* ordered AlAs₀.₇₅Sb₀.₂₅ in Amm2: DFT-PBEsol theoretical lowest direct band-gap energy E_dir 0.658 eV
* Ga3AlN4 in Pm, -3% biaxial strain in the (001) plane: PBE+D3 theoretical lowest direct band-gap energy E_dir 2.528 eV; vs experimental value: Ga3AlN4 (alloy, P63mc): band gap 3.95 eV (film, 106 nm, 300 K, spectroscopic ellipsometry)
* ordered Cs₀.₅Rb₀.₅I in P4/mmm: DFT-HSE06 theoretical lowest direct band-gap energy E_dir 4.617 eV
* Ge₂Si in Imm2, at 4 GPa: DFT-HSE06 theoretical lowest direct band-gap energy E_dir 1.625 eV
* ordered MgS₀.₂Te₀.₈ in R3m: PBEsol0 theoretical lowest direct band-gap energy E_dir 3.283 eV
* AlBP₂ in Pm, +0.5% uniaxial strain along [001]: DFT-PBE theoretical lowest direct band-gap energy E_dir 0.628 eV
* hafnium(IV) sulfide in Pa3̄: optB88-vdW theoretical lowest direct band-gap energy E_dir 0.627 eV
* Y₂PbZrO₆ in R32, on the lattice of Sc2PbZrO6: DFT-PBEsol theoretical lowest direct band-gap energy E_dir 1.871 eV
* NaCl-type silver monochloride, -1.5% uniaxial strain along [110]: HSE06@PBE theoretical lowest direct band-gap energy E_dir 4.678 eV; vs experimental value: unstrained AgCl (Fm-3m): smallest direct gap 5.15 eV
* Mg2SnSiO6 in R3, +1.5% uniaxial strain along [0001]: DFT (LDA) theoretical lowest direct band-gap energy E_dir 3.556 eV
* CaHfO₂F₂ in R3m, -2.4% uniaxial strain along [11-20]: DFT (LDA) theoretical lowest direct band-gap energy E_dir 5.599 eV
* ordered SnS₁.₂₅Se₀.₇₅ in P3m1, +1% biaxial strain in the (0001) plane: HSE03 theoretical lowest direct band-gap energy E_dir 1.239 eV; vs experimental value: unstrained SnS1.25Se0.75 (alloy, P-3m1): optical gap 1.71 eV (300 K, piezoreflectance)